Simulation summary

When HoMnGa3 in P4/mmm is calculated with DFT-PBE, the lattice constant a is 6.408 Å and the cell length c is 6.483 Å.
We ran DFT-PBEsol on HfVRe in Imma and found that its lattice constant a is 5.152 Å, its length of lattice vector b is 5.183 Å, its cell length c is 7.284 Å, its volumetric mass density is 14.20 g/cm3, its nearest-neighbor distance averaged over all atoms is 2.725 Å and its shortest V–neighbor distance in the first coordination shell is 2.576 Å.
When TiNiGe in Pnma, no. 62 (under 6 GPa) is calculated with DFT-PBEsol, the lattice constant a is 6.098 Å, the length of lattice vector b is 3.668 Å, the cell length c is 7.009 Å, the volumetric mass density is 7.593 g/cm3, the nearest-neighbor distance averaged over all atoms is 2.398 Å and the shortest Ni–neighbor distance in the first coordination shell is 2.319 Å. When TiNiGe (NiTiSi type, Pnma) at ambient pressure is measured, the density is 7.11 g/cm³ (293 K, X-ray density, X-ray diffraction). When TiNiGe (Pnma) is measured, a = 6.244, b = 3.747, c = 7.147 Å (powder, experimental cell quoted from ICSD 53862, on the paper's own axes).
When TaSbO5 in Pm (-4.5% biaxial strain in the (001) plane) is calculated with DFT-PBEsol, the lattice constant a is 3.693 Å, the length of lattice vector b is 3.662 Å, the cell length c is 6.687 Å, the volumetric mass density is 7.198 g/cm3, the nearest-neighbor distance averaged over all atoms is 1.904 Å and the shortest Ta–neighbor distance in the first coordination shell is 1.902 Å.
We ran DFT-PBE on InGa$_{5}$P$_{6}$ in Cm, no. 8 and found that its lattice constant a is 20.52 Å, its length of lattice vector b is 3.946 Å, its cell length c is 6.841 Å, its volumetric mass density is 4.129 g/cm3, its nearest-neighbor distance averaged over all atoms is 2.393 Å and its β (conventional cell) is 109.4 deg.
When Ba3Ti2ZrO9 in Cmmm (-2.4% biaxial strain in the (001) plane) is calculated with DFT (r2SCAN), the lattice constant a is 5.603 Å, the length of lattice vector b is 16.80 Å, the cell length c is 4.157 Å, the volumetric mass density is 6.304 g/cm3, the nearest-neighbor distance averaged over all atoms is 2.131 Å and the shortest Ti–neighbor distance in the first coordination shell is 1.920 Å.
When Fe$_{2}$CoNiB$_{4}$ in Pm, no. 6 ((100) biaxial strain, ε = -1.5%) is calculated with DFT-PBEsol, the lattice constant a is 3.994 Å, the length of lattice vector b is 2.941 Å, the cell length c is 5.129 Å, the volumetric mass density is 7.514 g/cm3, the nearest-neighbor distance averaged over all atoms is 1.939 Å and the shortest Co–neighbor distance in the first coordination shell is 2.063 Å.
When TaNb$_{2}$VO$_{10}$ in Pm, no. 6 ((001) biaxial strain, ε = -0.75%) is calculated with DFT-PBEsol, the lattice constant a is 3.895 Å, the length of lattice vector b is 3.744 Å, the cell length c is 12.73 Å, the volumetric mass density is 5.168 g/cm3, the nearest-neighbor distance averaged over all atoms is 1.828 Å and the shortest V–neighbor distance in the first coordination shell is 1.605 Å.